{"compound": "vacancy-ordered double perovskite Cs2ZrBr6", "measured": "Cs2ZrBr6 (Fm-3m): optical gap 3.76 eV (nanostructure, UV-visible absorption onset)", "method": "r2SCAN+D3(BJ)", "theoretical minimum vertical band gap [eV]": 3.154}
{"compound": "La-Au compound La2Au", "space_group": "#166", "method": "PBEsol", "elastic constant C44 [GPa]": 6.84, "polarization-averaged intraband plasma energy [eV]": 4.027, "in-plane Drude plasma frequency [eV]": 3.998, "free-carrier plasma energy in the c direction [eV]": 4.083, "⟨ρλ⟩ (orientational average) [10⁻¹⁶ Ω m²]": 11.33, "resistivity–mean free path product in the basal plane [10⁻¹⁶ Ω m²]": 11.35}
{"compound": "CH3Cl", "space_group": "#36", "system": "external pressure of 1.5 GPa", "method": "PET-OMat-S+D3(BJ) (machine-learned potential)", "lowest zone-center optical phonon frequency (negative if imaginary) [1/cm]": 75.53}
{"compound": "hafnium niobium carbide HfNb2C3", "space_group": "#164", "method": "r²SCAN", "cell volume per atom [Å3/atom]": 11.6}
{"compound": "silver copper aluminum oxide AgCuAl2O4", "space_group": "#187", "system": "under biaxial strain of +0.5% in the (0001) plane", "method": "PET-OMAD-S (machine-learned potential)", "energy difference ΔE with respect to the unstrained lattice [meV per atom]": 0.567, "⟨σ_∥⟩ (tension positive) [GPa]": 1.720}
{"compound": "Al4Sb3As", "space_group": "#166", "system": "external pressure of 1.5 GPa", "method": "HSE06", "theoretical electronic band gap [eV]": 0.00}
{"compound": "MgHgSeTe", "space_group": "Cm", "method": "HISS", "direction-averaged hole mass m_h (harmonic mean) [m0]": 0.255}
{"compound": "bismuth tin oxide Bi12SnO20", "space_group": "#197", "system": "uniaxial strain ε = -1.2% along [111]", "method": "r²SCAN", "lowest zone-center optical phonon frequency (negative if imaginary) [1/cm]": 46.31}
{"compound": "Hf-Ni-Au compound HfNi4Au", "space_group": "#216", "method": "r2SCAN+rVV10", "cell volume per atom [Å3/atom]": 12.7}
{"compound": "Nb-Ru-Al compound NbRuAl", "space_group": "#187", "method": "r²SCAN", "remark": "without LO-TO splitting", "top zone-centre optical mode [1/cm]": 364}
{"compound": "cesium cadmium arsenide CsCdAs", "space_group": "#129", "method": "DD-r2SCANH", "theoretical minimum vertical band gap [eV]": 1.084}
{"compound": "Pb2Zn2S3Te", "space_group": "#160", "system": "constrained to the Cd2Zn2S3Te lattice", "method": "SCAN0", "theoretical electronic band gap [eV]": 1.47}
{"compound": "Zr5RuAl4", "space_group": "P4/mmm", "method": "HSE06", "remark": "doubtful: it includes the strain energy of another functional's geometry", "formation energy from the elements [eV/atom]": -0.51}
{"compound": "tetragonal Pt2Si", "measured": "formation enthalpy -190 kJ/mol (298.15 K, calorimetry)", "method": "MACE-MPA-0 (machine-learned potential)", "remark": "doubtful", "formation energy from the elements [eV/atom]": -0.73}
{"compound": "CdHgSTe", "space_group": "#160", "system": "-3.6% biaxial strain in (10-10), no Poisson relaxation", "method": "PBEsol", "⟨σ_∥⟩ (tension positive) [GPa]": -4.474}
{"compound": "yttrium gallium aluminum nitride Y3GaAl2N6", "space_group": "#156", "method": "r2SCAN+SOC", "conduction-band effective mass [m0]": 0.27}
{"compound": "HgBe4Se2Te3", "space_group": "#160", "method": "TPSS", "remark": "doubtful: it includes the strain energy of another functional's geometry", "formation energy from the elements [eV/atom]": -0.36}
{"compound": "BaSrBi2S5", "space_group": "Cm", "system": "+2.4% shear strain between [100] and [010]", "method": "PBEsol", "lowest zone-center optical phonon frequency (negative if imaginary) [1/cm]": 58.50, "one-third of the trace of the high-frequency dielectric tensor": 9.735, "isotropically averaged refractive index n(λ → ∞)": 3.120}
{"compound": "Zr4GaC2S", "space_group": "#187", "method": "AM05", "cell volume per atom [Å3/atom]": 15.8}
{"compound": "magnesium nickel phosphide MgNiP", "space_group": "#187", "method": "SevenNet-l3i5 (machine-learned potential)", "remark": "without LO-TO splitting", "top zone-centre optical mode [1/cm]": 375}
{"compound": "cinnabar (HgS)", "system": "uniaxial strain ε = +1.5% along [0001]", "measured": "unstrained HgS (red, P3121): band gap 2.07 eV", "method": "PBEsol+D3(BJ)", "theoretical electronic band gap [eV]": 1.35}
{"compound": "copper hafnium selenide Cu2HfSe3", "space_group": "#12", "method": "MS-PBEl", "remark": "doubtful: it includes the strain energy of another functional's geometry", "formation energy from the elements [eV/atom]": -0.71}
{"compound": "cobalt bismuth sulfide CoBiS4", "space_group": "#12", "method": "r2SCAN+rVV10", "cell volume per atom [Å3/atom]": 20.0}
{"compound": "KRbSr2Bi2", "space_group": "P4mm", "method": "MACE-MPA-0 (machine-learned potential)", "cell volume per atom [Å3/atom]": 45.8}